First-principles data

Compound	Space group	Case	experimental value	Functional	Remark	Result
Hf2ZrNb2N5	I4mm	-0.8% biaxial strain in the (100) plane	-	DFT (PBE)	-	volume 11.3 Å³ per atom
In2Ga3AlN6	Pm	+0.75% biaxial strain in the (001) plane	-	PET-OMat-S (machine-learned potential)	-	energy relative to the unstrained cell 1.575 meV/atom; mean in-plane stress, positive in tension 2.467 GPa
VTiSi4	F222	-	-	PET-OMat-S (machine-learned potential)	-	volume 13.5 Å³ per atom
HfGeO4	Cmmm	-	HfGeO4 (I41/a): bulk modulus = 242 GPa	DFT (PBE)	-	bulk modulus 195 GPa
Ta	Im-3m	-	bulk modulus = 194 GPa (isothermal, pressure derivative fixed from ultrasonics, diamond anvil cell XRD)	DFT (PBEsol)	-	bulk modulus 209 GPa
TaNbS5	I4mm	at 1 GPa	-	DFT (PBEsol)	-	calculated band gap 0.00 eV
MnBi2Se4	-	sheet	-	HSE06 hybrid DFT	-	electron affinity 4.30 eV
infinite-layer CaFeO2	P4/mmm	-	volume = 12.69 Å³/atom (diffraction)	DFT (PBEsol)	-	volume 11.3 Å³ per atom
In3Au5Se4	C2/m	-	-	DFT (PBE)	-	density 8.377 g/cm³; mean distance to the nearest neighbour 2.611 Å; lattice constant a 16.63 Å; lattice constant b 5.969 Å; β of the conventional cell 94.58 °; mean distance from the Se site to its first shell of neighbours 2.499 Å
ordered CoGe0.5Si0.5	P4/mmm	-	-	AM05	-	net moment 0.21 μB per atom
SrCaFeBiO6	F-43m	-	-	DFT (PBEsol)	not the ground state	density of states within about 0.2 eV of the Fermi level 0.299 states/eV per atom; spin polarisation near the Fermi level -83.06 %; largest spin moment on one atom 2.432 μB
Cu3Au-type TiZn3	-	+1% uniaxial strain along [110]	unstrained TiZn3 (Pm-3m): volume = 15.20 Å³/atom (diffraction)	DFT (PBEsol)	-	volume 14.3 Å³ per atom
MnCoF4	Cmmm	-	-	DFT (PBE)	-	net moment 0.33 μB per atom
Li2La2Ti3Se10	I4/mmm	at 4 GPa	-	DFT (PBEsol)	-	calculated band gap 0.00 eV
CaZrFe4	F-43m	-	-	r2SCAN meta-GGA	-	density of states within about 0.2 eV of the Fermi level 0.841 states/eV per atom; spin polarisation near the Fermi level -27.90 %; largest spin moment on one atom 2.342 μB
GeSi7	R3m	+1.6% biaxial strain in the (0001) plane	-	Tersoff (force field)	-	volume 20.8 Å³ per atom
alpha-Ta2C	-	-1.5% biaxial strain in the (0001) plane, other dimensions held	-	PET-MAD-S 1.6 (machine-learned potential)	-	lowest optical phonon at the zone centre (negative if imaginary) 117.0 cm⁻¹
MgCdHgS3	P3m1	-	-	DFT (PBEsol)	-	mean electron mass 0.10 electron masses
LiInO2	R-3m	+0.75% uniaxial strain along [0001]	-	PBE+D3(BJ)	-	volume 11.2 Å³ per atom
PbSi9	I-4	-	-	PET-OMAD-S (machine-learned potential)	-	volume 21.5 Å³ per atom
ZrWMo4N6	P3m1	+3% uniaxial strain along [1-100]	-	DFT-LDA	-	density of states within about 0.4 eV of the Fermi level 0.437 states/eV per atom
In3P2As	Cm	-1% biaxial strain in the (001) plane	-	DFT (PBE)	-	volume 27.4 Å³ per atom
Sr2GaMnO5F	Pmmm	-	-	DFT (PBEsol)	not the ground state	volume 11.3 Å³ per atom
zinc-blende GaAs	F-43m	+1.5% shear strain between [110] and [001]	unstrained GaAs (cubic, F-43m): electron mass = 0.067 m_e (300 K)	PBE+D3	doubtful: the gap is so narrow that the bands may be inverted	mean electron mass 0.02 electron masses
LiMg2	P63/mmc	-	-	WC	doubtful: it includes the strain energy of another functional's geometry	energy relative to the P-3m1 structure -20.06 meV/atom
Li2Ni2TiO5	C2	-	-	r2SCAN meta-GGA	-	net moment 0.00 μB per atom
ordered NiGe0.5Si0.5	P21/m	-2% biaxial strain in the (001) plane	-	DFT-LDA	-	volume 11.8 Å³ per atom
NbSnS4	P2/m	-	-	DFT-LDA	-	density of states within about 0.2 eV of the Fermi level 0.442 states/eV per atom
TiMoN2	P-3m1	-	-	r2SCAN+rVV10	doubtful	density of states within about 0.2 eV of the Fermi level 0.259 states/eV per atom
KNbO3	P4mm	+1% uniaxial strain along [100]	unstrained KNbO3 (P4mm): volume = 12.98 Å³/atom (diffraction)	PET-OMat-S (machine-learned potential)	-	volume 13.7 Å³ per atom
PbCuOF	P4/nmm	-	-	DFT (PBE)	-	lattice constant a 3.882 Å; lattice constant c 7.836 Å; density 8.599 g/cm³; mean distance to the nearest neighbour 2.337 Å
Cs4SnTeS3	Imm2	Cm order with 33% unlike pairs	-	MACE-MPA-0 (machine-learned potential)	doubtful: it relaxed to a cell whose proportions differ from the given one's by over 8%	highest zone-centre vibration of the computed cell 311.4 cm⁻¹; energy relative to the R3m order -0.490 meV/atom